DFT results

tetragonal CuO (No. 87), Ag incorporated on the Cu sublattice, site fraction 1/16 by DFT-PBEsol -> electronic density of states near the Fermi level (within about 0.4 eV) 0.525 states/eV per atom
orthorhombic ScPtGe (No. 62) by DFT (r2SCAN) -> a-axis length 6.644 angstrom, b-axis length 4.221 angstrom, lattice parameter c 7.428 angstrom [expt.: a = 6.585, b = 4.215, c = 7.414 Å (X-ray diffraction, on the paper's own axes)]